{"formula": "Zn5Se2Te3", "sg": "R3m", "xc": "PBEsol", "theoretical energy band gap [eV]": 0.54}
{"formula": "TlPbI3(110) surface", "sg": "Cmcm", "case": "8.7 Å film", "xc": "HSE03", "theoretical energy band gap [eV]": 3.08, "expt.": "bulk TlPbI3 (Cmcm): band gap 2.23 eV (powder, 295 K, diffuse reflectance)"}
{"formula": "PbZrS3", "sg": "Pnma", "xc": "HSE03", "theoretical energy band gap [eV]": 1.45}
{"formula": "RuTe2", "sg": "Pa-3", "xc": "PBE0@PBE", "remark": "doubtful: the step to a band edge, which was taken from another method's bands, may not hold here", "theoretical energy band gap [eV]": 1.38, "expt.": "band gap 0.39 eV (single crystal, optical absorption)"}